| Crystal | Symmetry | System | Method | Remark | Volume [Å³ per atom] | lab value |
|---|---|---|---|---|---|---|
| orthorhombic NaSbTe2 | No. 43 | - | r2SCAN meta-GGA | - | 32.7 | - |
| rhombohedral MgGaInO4 | No. 160 | - | DFT-LDA | - | 11.5 | - |
| HfCoSi | Pnma | +1% biaxial strain in the (010) plane | DFT (PBEsol) | - | 14.2 | - |
| tetragonal VCa2O4 | No. 139 | - | DFT (PBEsol) | - | 11.6 | - |
| orthorhombic antiperovskite Ca3SiO | No. 62 | -2.25% uniaxial strain along [100] | r2SCAN meta-GGA | - | 20.6 | unstrained Ca3SiO (Pnma): volume 20.98 Å³/atom (diffraction) |
| rhombohedral Zn2Pb3SeTe4 | No. 160 | - | PET-OMat-S (machine-learned potential) | - | 31.4 | - |
| InCuSn8 | C222 | - | PET-OMat-S (machine-learned potential) | - | 26.8 | - |
| triclinic AlLuZnSeTe3 | No. 1 | - | DFT (PBEsol) | - | 31.2 | - |
| tetragonal PdCo2Si2 | No. 127 | +2.4% biaxial strain in the (100) plane | MACE-MPA-0 (machine-learned potential) | - | 11.9 | - |
| tetragonal Au2Hf | No. 139 | at 6 GPa | WC | - | 17.6 | - |
| monoclinic SnZrPb2O6 | No. 6 | - | SevenNet-l3i5 (machine-learned potential) | - | 14.8 | - |
| monoclinic HgCd5S3Te3 | No. 8 | +0.8% biaxial strain in the (001) plane | r2SCAN meta-GGA | - | 30.4 | - |
| orthorhombic In4AuPd5 | No. 71 | - | r2SCAN meta-GGA | - | 19.0 | - |
| orthorhombic C2N2Te2 | No. 19 | - | r2SCAN+D3(BJ) | - | 23.3 | - |
| monoclinic CdTi2Br4 | No. 12 | - | PET-OMat-S (machine-learned potential) | doubtful: it relaxed to a cell whose proportions differ from the given one's by over 8% | 32.0 | - |
| 4H hexagonal Ag | - | - | OFR2 | - | 16.8 | volume 18.04 Å³/atom (diffraction) |
| cubic GaSe | No. 225 | - | DFT (PBEsol) | - | 20.0 | GaSe (P63/mmc): volume 24.13 Å³/atom (diffraction) |
| ScPbIO6 | P312 | - | MACE-MPA-0 (machine-learned potential) | - | 15.4 | - |
| monoclinic C7H5BrSe2 | No. 4 | - | r2SCAN+D3(BJ) | - | 14.2 | - |
| orthorhombic PtIr7 | No. 42 | -1.5% uniaxial strain along [001] | PET-OMAD-S (machine-learned potential) | - | 14.1 | - |
| monoclinic TiRuBi2O6 | No. 12 | at 8 GPa | PET-OMat-S (machine-learned potential) | - | 12.2 | - |
| tetragonal Ga2Hg2Y | No. 139 | - | PET-OMat-S (machine-learned potential) | - | 22.5 | - |
| triclinic C16H10CdN4O2 | No. 2 | - | rVV10 | - | 10.1 | - |
| Co2Ni2GaSb | P-6m2 | - | DFT (PBEsol) | - | 12.3 | - |
| trigonal Nb2Ta6Ti | No. 164 | - | SCAN+rVV10 | - | 17.4 | - |
| hexagonal ScTe | No. 194 | - | optB88-vdW | - | 25.5 | volume 24.71 Å³/atom (293 K, diffraction) |
| In3Ga5P5As3 | Pmm2 | - | r2SCAN meta-GGA | - | 23.1 | - |
| monoclinic Ga2AgCuW4 | No. 6 | +3% biaxial strain in the (001) plane | HSEsol | - | 15.6 | - |
| γ′-AlNi3 | - | - | DFT (PBEsol) | - | 10.9 | - |
| Al | Im-3m | at 5 GPa | MEAM (force field) | - | 15.9 | Al (Fm-3m) at ambient pressure: volume 16.60 Å³/atom (diffraction) |
| tetragonal InBaSiF | No. 129 | - | r2SCAN meta-GGA | - | 23.9 | - |
| PbSiAs2 | I-42d | - | MS1 | - | 25.2 | - |